Formula	Symmetry	Case	measured	Functional	Result
ZrWO5	Pmm2	-	-	DFT (PBE)	lattice constant a 3.846 Å; lattice constant b 8.202 Å; lattice constant c 6.222 Å; density 6.008 g/cm³; mean distance to the nearest neighbour 1.888 Å; shortest distance from Zr to its first shell of neighbours 1.966 Å
rhombohedral Ge2SSe	R-3m	-	-	DFT (PBE)	lattice constant a 3.917 Å; lattice constant c 19.17 Å; density 5.012 g/cm³; mean distance to the nearest neighbour 2.750 Å; shortest distance from Se to its first shell of neighbours 2.808 Å; longest distance from Se to its first shell of neighbours 2.808 Å
orthorhombic Ti6AlInC2	Pmma	+3% equibiaxial strain in (100)	-	DFT (PBEsol)	lattice constant a 5.794 Å; lattice constant b 4.295 Å; lattice constant c 12.15 Å; density 4.974 g/cm³; mean distance to the nearest neighbour 2.265 Å; shortest distance from Al to its first shell of neighbours 2.898 Å
trigonal HfMoN2	P-3m1	-	-	DFT (PBE)	lattice constant a 2.963 Å; lattice constant c 5.803 Å; density 11.38 g/cm³; mean distance to the nearest neighbour 2.231 Å
orthorhombic Y3Ru	Pnma	-	a = 7.325, b = 9.256, c = 6.337 Å (single crystal, single-crystal X-ray diffraction, on the paper's own axes)	DFT (PBEsol)	lattice constant a 7.229 Å; lattice constant b 9.070 Å; lattice constant c 6.253 Å; density 5.959 g/cm³; mean distance to the nearest neighbour 2.756 Å; shortest distance from Y to its first shell of neighbours 2.695 Å
tetragonal CuInO2	P4mm	-	-	DFT (PBEsol)	lattice constant a 3.936 Å; lattice constant c 3.112 Å; density 7.244 g/cm³; mean distance to the nearest neighbour 2.055 Å; shortest distance from Cu to its first shell of neighbours 1.979 Å; longest distance from Cu to its first shell of neighbours 1.979 Å
monoclinic Sr2PtPd3As4	Cm	-	-	DFT (PBE)	lattice constant a 11.17 Å; lattice constant b 4.476 Å; lattice constant c 9.030 Å; density 7.939 g/cm³; mean distance to the nearest neighbour 2.683 Å; β of the conventional cell 113.6 °
monoclinic Ag2CuSn	P2_1/m	+2.4% equibiaxial strain in (001)	-	DFT (PBE)	lattice constant a 5.086 Å; lattice constant b 4.772 Å; lattice constant c 5.961 Å; density 9.137 g/cm³; mean distance to the nearest neighbour 2.824 Å; shortest distance from Sn to its first shell of neighbours 2.791 Å
orthorhombic Hf2ZrTaO8	Pmm2	-1% equibiaxial strain in (001)	-	DFT (PBE)	lattice constant a 3.557 Å; lattice constant b 3.561 Å; lattice constant c 10.43 Å; density 9.519 g/cm³; mean distance to the nearest neighbour 2.055 Å; shortest distance from Ta to its first shell of neighbours 2.034 Å
trigonal HgZn3S2Se2	P3m1	-	-	DFT (PBEsol)	lattice constant a 3.971 Å; lattice constant c 13.07 Å; density 5.756 g/cm³; mean distance to the nearest neighbour 2.402 Å
NbW3Se6Te2	Pm	-	-	PBE+D3(BJ)	lattice constant a 5.833 Å; lattice constant b 3.372 Å; lattice constant c 12.97 Å; density 8.939 g/cm³; mean distance to the nearest neighbour 2.573 Å; β of the conventional cell 90.75 °
tetragonal GdTc4Al8	I4/mmm	-	-	PBE+U	lattice constant a 9.023 Å; lattice constant c 5.219 Å
orthorhombic WMoIrAg	Pmm2	-	-	DFT-LDA	lattice constant a 2.738 Å; lattice constant b 4.445 Å; lattice constant c 4.890 Å; density 16.18 g/cm³; mean distance to the nearest neighbour 2.736 Å
trigonal CdSiBi2	P3m1	-	-	DFT (PBEsol)	lattice constant a 4.527 Å; lattice constant c 7.519 Å; density 6.947 g/cm³; mean distance to the nearest neighbour 2.718 Å
beta-Nb3Br8	-	-1% equibiaxial strain in (0001)	unstrained Nb3Br8 (β, R-3m): a = 7.08, c = 38.975 Å, density 5.404 g/cm³ (X-ray density)	PBE+D3(BJ)	lattice constant a 6.984 Å; lattice constant c 38.73 Å; density 5.590 g/cm³; mean distance to the nearest neighbour 2.613 Å; shortest distance from Nb to its first shell of neighbours 2.562 Å; longest distance from Nb to its first shell of neighbours 2.847 Å
monoclinic NiIrCl6	C2	uniaxially strained by -1.5% along [100]	-	PBE+D3(BJ)	lattice constant a 5.876 Å; lattice constant b 10.38 Å; lattice constant c 5.924 Å; density 4.497 g/cm³; mean distance to the nearest neighbour 2.329 Å; shortest distance from Cl to its first shell of neighbours 2.328 Å
trigonal WTi3CN3	P3m1	uniaxially strained by +1.5% along [11-20]	-	DFT (PBE)	lattice constant a 2.935 Å; lattice constant c 10.94 Å; density 7.694 g/cm³; mean distance to the nearest neighbour 2.134 Å; shortest distance from C to its first shell of neighbours 2.107 Å; longest distance from C to its first shell of neighbours 2.196 Å
monoclinic HfZrO4	Pc	uniaxially strained by -1% along [100]	-	DFT (PBE)	lattice constant a 5.124 Å; lattice constant b 5.246 Å; lattice constant c 5.368 Å; density 7.783 g/cm³; mean distance to the nearest neighbour 2.088 Å; shortest distance from Zr to its first shell of neighbours 2.051 Å
hexagonal MnTe	P6_3/mmc	-1% equibiaxial strain in (0001)	unstrained MnTe (NiAs type, P63/mmc): a = 4.132, c = 6.712 Å; unstrained MnTe (hexagonal, P63/mmc): density 6 g/cm³ (298 K)	DFT (PBEsol)	lattice constant a 3.932 Å; density 7.258 g/cm³; mean distance to the nearest neighbour 2.754 Å; shortest distance from Te to its first shell of neighbours 2.754 Å; longest distance from Te to its first shell of neighbours 2.754 Å; strain normal to the (0001) plane 0.763 %
monoclinic LaNbO4	-	-1% equibiaxial strain in (010)	LaNbO4 (monoclinic fergusonite, C2/c): a = 5.558, b = 11.529, c = 5.201 Å (300 K, I2/a setting, powder XRD, on the paper's own axes); unstrained LaNbO4 (monoclinic, C2/c): density 5.906 g/cm³ (powder, X-ray density, XRD unit cell)	DFT (PBEsol)	lattice constant a 7.176 Å; lattice constant b 11.53 Å; lattice constant c 5.106 Å; density 6.087 g/cm³; mean distance to the nearest neighbour 1.969 Å; shortest distance from Nb to its first shell of neighbours 1.854 Å
trigonal Al3NPSb	P3m1	uniaxially strained by +3% along [11-20]	-	DFT (PBEsol)	lattice constant a 3.678 Å; lattice constant c 9.635 Å; density 3.576 g/cm³; mean distance to the nearest neighbour 2.169 Å; shortest distance from Al to its first shell of neighbours 1.861 Å; longest distance from Al to its first shell of neighbours 2.379 Å
orthorhombic MgCdZn2O4	Amm2	+1.2% equibiaxial strain in (001)	-	DFT (PBE)	lattice constant a 3.395 Å; lattice constant b 8.090 Å; lattice constant c 8.272 Å; density 4.846 g/cm³; mean distance to the nearest neighbour 2.022 Å; shortest distance from O to its first shell of neighbours 1.998 Å
orthorhombic Pt2NiAg2Cu7	Pmm2	+2% equibiaxial strain in (001)	-	DFT-LDA	lattice constant a 3.720 Å; lattice constant b 3.759 Å; lattice constant c 10.73 Å; density 12.27 g/cm³; mean distance to the nearest neighbour 2.553 Å; shortest distance from Pt to its first shell of neighbours 2.534 Å
cubic Sc4MgZnS8	F-43m	-	-	DFT (PBEsol)	lattice constant a 10.49 Å; density 3.024 g/cm³; mean distance to the nearest neighbour 2.430 Å
orthorhombic Fe2CoPt2Ir3	Pmm2	-3% equibiaxial strain in (010)	-	DFT (PBEsol)	lattice constant a 3.599 Å; lattice constant b 3.917 Å; lattice constant c 7.299 Å; density 18.36 g/cm³; mean distance to the nearest neighbour 2.534 Å; shortest distance from Fe to its first shell of neighbours 2.514 Å
hexagonal CdTe	-	-	a = 4.57, c = 7.47 Å (wurtzite, 298 K), density 5.9 g/cm³ (wurtzite, 300 K)	DFT (PBE)	lattice constant a 4.675 Å; lattice constant c 7.665 Å; density 5.494 g/cm³; mean distance to the nearest neighbour 2.865 Å; shortest distance from Cd to another atom 2.865 Å
orthorhombic Ta3VS10	Pmm2	under an applied pressure of 1 GPa	-	DFT (PBE)	lattice constant a 4.602 Å; lattice constant b 8.813 Å; lattice constant c 7.540 Å; density 4.965 g/cm³; mean distance to the nearest neighbour 2.312 Å; shortest distance from Ta to its first shell of neighbours 2.245 Å
rhombohedral YSc3In3N7	R3m	-	-	DFT (PBEsol)	lattice constant a 3.274 Å; lattice constant c 55.27 Å; density 6.469 g/cm³; mean distance to the nearest neighbour 2.286 Å
monoclinic Cu3In2AlO6	C2/m	-	-	DFT (PBE)	lattice constant a 11.71 Å; lattice constant b 3.185 Å; lattice constant c 9.515 Å; density 5.814 g/cm³; mean distance to the nearest neighbour 1.920 Å; β of the conventional cell 119.0 °
rhombohedral SnPbSeTe	R3m	uniaxially strained by -3.6% along [0001]	-	rev-vdW-DF2	lattice constant a 4.490 Å; lattice constant c 20.93 Å; density 7.260 g/cm³; mean distance to the nearest neighbour 3.077 Å; shortest distance from Sn to its first shell of neighbours 3.027 Å; longest distance from Sn to its first shell of neighbours 3.167 Å
CoCl2	C2/m	-	CoCl2 (R-3m): density 3.356 g/cm³ (given as specific gravity)	rVV10	lattice constant a 6.217 Å; lattice constant b 3.560 Å; lattice constant c 6.021 Å; density 3.449 g/cm³; mean distance to the nearest neighbour 2.450 Å; β of the conventional cell 110.3 °
MnP-type NiSi	-	-1.5% equibiaxial strain in (001)	NiSi (Pnma): a = 5.15, b = 3.35, c = 5.6 Å (powder, X-ray diffraction, on the paper's own axes); unstrained NiSi (B31 (MnP type), Pnma): density 5.86 g/cm³	r2SCAN meta-GGA	lattice constant a 5.065 Å; lattice constant b 3.260 Å; lattice constant c 5.666 Å; density 6.160 g/cm³; mean distance to the nearest neighbour 2.254 Å; shortest distance from Ni to its first shell of neighbours 2.254 Å